Simulation summary

With PBEsol, we obtain for the (110) face of zincblende scandium nitride [F-43m, cubic] (5.1 Å thin film) an ionization potential of 3.48 eV. With PBE, we obtain for the (001) face of La2SO6 [C2/c, monoclinic] (8.1 Å thin film) an ionization potential of 4.98 eV. With PBEsol, we obtain for the (11-20) face of SiGe [P-3m1, trigonal] (H-terminated 9.9 Å slab) an ionization potential of 4.55 eV. Calculations on a free-standing 2D crystal of Ga2TeSe [P6_3mc, hexagonal] (thickness of 3 layers) with r2SCAN+D3(BJ) (remark: doubtful) yield an ionization potential of 4.65 eV. Calculations on the (10-11) face of rhombohedral aluminum carbide [R-3m, rhombohedral] (14.4 Å thin film) with PBEsol yield an ionization potential of 4.23 eV. With LDA, we obtain for the (110) face of c-boron phosphide (9.6 Å thin film) an ionization potential of 5.76 eV. With WC, we obtain for the (110) face of B1 strontium telluride (7.1 Å thin film) an ionization potential of 3.40 eV. Calculations on the (010) face of SnGeO4 [Cmmm, orthorhombic] (13.1 Å thin film) with PW91 yield an ionization potential of 7.37 eV. Calculations on the (100) face of AgLiS [Cmcm, orthorhombic] (9.0 Å thin film) with PBE yield an ionization potential of 5.32 eV. Calculations on a free-standing 2D crystal of Sb4S3Se3 [Pmn2_1, orthorhombic] (thickness of 2 layers) with PBE+D3(BJ) yield an ionization potential of 5.23 eV. Calculations on the (100) face of GaPO4 (gallium phosphate) [I-4, tetragonal] (4.9 Å thin film) with SCAN yield an ionization potential of 8.60 eV. With PBEsol, we obtain for the (11-20) face of LiYNCl [R3m, rhombohedral] (3.5 Å thin film) an ionization potential of 3.70 eV. With HSE06@PBE, we obtain for the (001) face of β-TaNO [P2_1/c, monoclinic] (5.2 Å thin film) an ionization potential of 7.11 eV. Calculations on the (001) face of scheelite-type hafnium silicate [I4_1/a, tetragonal] (10.5 Å thin film) with PBE yield an ionization potential of 7.43 eV. Calculations on the (110) face of ThSiO4 (thorium silicate) [I4_1/amd, tetragonal] (5.0 Å thin film) with HSEsol yield an ionization potential of 7.90 eV. With HSEsol, we obtain for the (010) face of SnSi2Ge3 [Imm2, orthorhombic] (H-terminated 6.1 Å slab) an ionization potential of 4.68 eV. Calculations on the (11-20) surface of InGaAl2Sb4 [R3m] (8.8 Å film) with PBEsol yield an ionization potential of 4.74 eV. With r²SCAN, we obtain for a free-standing 2D crystal of GeBiSbSe4 (remark: doubtful) an ionization potential of 4.88 eV. Calculations on the (001) face of titanium dioxide(B) (18.8 Å thin film) with PBEsol yield an ionization potential of 6.96 eV. In the lab, TiO2 (P42/mnm) shows an ionisation energy of 7.57 eV (single crystal, (001) face, UPS work function plus XPS valence-band edge). Calculations on the (010) surface of Ta2O5 [Cmmm] (13.0 Å film) with PBEsol yield an ionization potential of 5.64 eV. Calculations on the (010) face of CdZn2SSe2 [Cm, monoclinic] (6.1 Å thin film) with LDA yield an ionization potential of 5.99 eV. Calculations on the (10-10) surface of wurtzite InN [P63mc] (6.1 Å film) with PBEsol yield an ionization potential of 5.24 eV. With SCAN, we obtain for the (100) face of BaClBr [P4/nmm, tetragonal] (9.9 Å thin film) an ionization potential of 7.08 eV. Calculations on a free-standing 2D crystal of As2Sb2SeTe2S3 with PBEsol (remark: doubtful) yield an ionization potential of 5.28 eV. Calculations on a sheet of 1T-HfSe2 [P-3m1] (1 layer) with rVV10 yield an ionization potential of 5.69 eV. Calculations on the point defect Te_Se in a sheet of In2SeS (1 out of 9) with PBE (remark: doubtful) yield an ionization potential of 5.96 eV. With LDA, we obtain for a free-standing 2D crystal of MoSSe [Cm, monoclinic] (thickness of 3 layers) (remark: doubtful) an ionization potential of 5.43 eV. With HSE06@PBE, we obtain for a (11-20) slab of AlN (aluminum nitride) (with a thickness of about 11 Å) an ionization potential of 6.69 eV. Calculations on a free-standing 2D crystal of PtS2 (platinum disulfide) [P-3m1, trigonal] (thickness of 3 layers) with HSE06 yield an ionization potential of 5.82 eV. Calculations on the (110) face of cubic diamond (carbon) (H-terminated 8.8 Å slab) with r2SCAN+rVV10 yield an ionization potential of 3.19 eV. Calculations on the (11-20) surface of InGaAlAs3 [P3m1] (8.2 Å film) with PBE+D3(BJ) yield an ionization potential of 5.06 eV. With PBE0@PBE, we obtain for the (11-20) face of CdHgBe2S4 [P3m1, trigonal] (9.3 Å thin film) an ionization potential of 6.62 eV.